Computed values

Within r2SCAN+rVV10, CsTh2Te6 [Amm2] is found to have a spectral width of the hyperbolic region of 1.26 eV, a CIELAB chroma of 6, a lightness L* of 61, a CIELAB a* of 5, a colour coordinate b* of -3 and a smallest principal value of ħω_p of 0.03 eV.
F<sub>7</sub>NNb<sub>2</sub> [C2/m] was studied in r2SCAN+D4, where its ΔH<sub>f</sub> equals -2.98 eV atom⁻¹.
Within HSE06, Cl<sub>6</sub>GeMgRb<sub>2</sub> [R-3] is found to have a calculated minimum direct energy gap of 4.42 eV.
Within r2SCAN, Li6Ir3Sb [P-31m] is found to have a total magnetic moment per atom of 0.00 μB/atom.
AsAu<sub>2</sub>K<sub>5</sub>O<sub>4</sub> [P-42m] was studied in r2SCAN+rVV10, without spin-orbit coupling, where its CBM effective mass equals 0.51 m0.
Within HSE06, LuO<sub>2</sub>Rb [I-42d] is found to have a calculated minimum direct energy gap of 4.39 eV.
Within r2SCAN+rVV10, AgLaOS [P4/nmm] (remark: without LO-TO splitting) is found to have a highest-frequency Γ mode without LO–TO splitting of 465 cm⁻¹.
Within r2SCAN, chalcopyrite-type zinc tin antimonide is found to have a V/N of 31.6 Å³ per atom.
AsHgS<sub>3</sub>W<sub>2</sub> [P-6m2] was studied in r2SCAN, where its ΔH<sub>f</sub> equals -0.53 eV atom⁻¹.
In the lab, InTe (Fm-3m) shows a volume of 29.22 Å³/atom (diffraction). InTe [R-3m] was studied in HSE06, where its V/N equals 39.0 Å³ per atom.
Within r2SCAN, YGaH2 [Cmcm] is found to have a theoretical density of 5.55 g/cm³, an energy above the lowest-energy combination of other phases of 103 meV per atom, a cohesive energy (E<sub>coh</sub>) of 3.48 eV atom⁻¹ and a D(E<sub>F</sub>) of 0.10 per eV per atom.
Within r2SCAN, Au<sub>2</sub>Be<sub>2</sub>Si [I4/mmm] is found to have a ΔH<sub>f</sub> of 0.11 eV atom⁻¹.